DFT results

crystal  symmetry  system  functional  remark  result  lab value
Sr₅Se₄Te  I4/m  (100)-oriented surface, 5.0 Å film  HSE06 hybrid DFT  -  calculated band-gap energy 3.2 eV  -
InGaAl4Sb4As2  Cm  -  PET-OMAD-S (machine-learned potential)  -  bulk modulus 53 GPa  -
Li₆TaNb₄VCo₆Al₆  P1  -  PET-OMat-S (machine-learned potential)  -  cell volume per atom 13 Å³ per atom  -
TaRu  P4/mmm  -  r2SCAN meta-GGA  -  a 3.051 Å; cell length c 3.391 Å; density ρ 14.84 g/cm^3; average distance from each atom to its closest neighbor 2.744 Å; average bond length from Ta to its 14 closest atoms 2.924 Å  a = 3.053, c = 3.389 Å (diffraction), density = 14.83 g/cm³ (L1_0)
strontium iron gold oxide (Sr₂FeAuO₆)  R3̄  Ca_Sr center, 1 in 6  r2SCAN meta-GGA  not the ground state  a 5.613 Å; cell length c 13.40 Å; ⟨d⟩ from the doped site to its 9 NNs 2.616 Å; volume change per atom -0.955 %  -
calcium platinum gold germanide (Ca₂Pt₃AuGe₄)  P4̄m2  neutral Auᵢ center, 30-atom cell  GGA-PBEsol  -  mean density of states in a window of roughly ±0.4 eV centred on EF 0.417 states/eV per atom  -
Cu3Au-type NbIr₃  -  -  HSE06 hybrid DFT  -  mean density of states in a window of roughly ±0.4 eV centred on EF 0.254 states/eV per atom  -
copper antimonide (Cu₈Sb)  I4/mmm  -  r2SCAN meta-GGA  -  a 7.802 Å; cell length c 3.754 Å; density ρ 9.157 g/cm^3; average distance from each atom to its closest neighbor 2.510 Å; smallest interatomic separation 2.470 Å  -